Simulation summary

| formula | symmetry | system | theory | volume [Å³ per atom] | experimental value |
|---|---|---|---|---|---|
| Cd1 Mg3 Te6 Zn2 | P31m | - | MACE-MPA-0 (machine-learned potential) | 33 | - |
| Hg1 Te1 | P6<sub>3</sub>/mmc | - | PBE+D3 | 28 | Hg1 Te1 (F-43m): volume = 34.01 Å³/atom (diffraction) |
| hexagonal-diamond Ge | - | (0001) in-plane biaxial strain of -3% | Tersoff (force field) | 22 | unstrained Ge (Fd-3m): volume = 22.64 Å³/atom (298 K, diffraction) |
| Ir1 Si4 Ti3 | Pm | (001) in-plane biaxial strain of -0.8% | DFT-PBEsol | 14 | - |